According to GFN1-xTB (tight binding), AlGaAs2 in P3m1 ((0001) in-plane biaxial strain of -1.5%) has a strain energy of 4.456 meV atom⁻¹ and a mean in-plane normal stress in the tension-positive convention of -2.135 GPa.

At the PBE level, InCuF4 in R-3m shows a V/N of 12.9 Å³/atom.

According to MACE-MPA-0 (machine-learned potential), PbInSi in P6_3/mmc (at 1 GPa) has a V/N of 24.9 Å³/atom.

According to LDA, TiSeTe in P-6m2 has a V/N of 22.5 Å³/atom.

According to PBE+D3(BJ), W3NbS7Se in Pm (+1.5% axial strain in the [010] direction) has a strain energy of 2.494 meV atom⁻¹ and an axial stress under uniaxial loading (tensile positive) of 3.005 GPa.

According to vdW-DF-C09, ZrHf2SiSe8 in Amm2 (at 1.5 GPa) has a calculated band gap of 0.00 eV.

According to r2SCAN, α-Sc has a V/N of 25.0 Å³/atom. Experiment gives Sc (P63/mmc) a volume of 24.97 Å³/atom (diffraction).

At the PBEsol level, AlCuNi in Cm (+1.2% axial strain in the [001] direction) shows an electronic density of states near the Fermi level (within about 0.2 eV) of 0.508 states/eV per atom.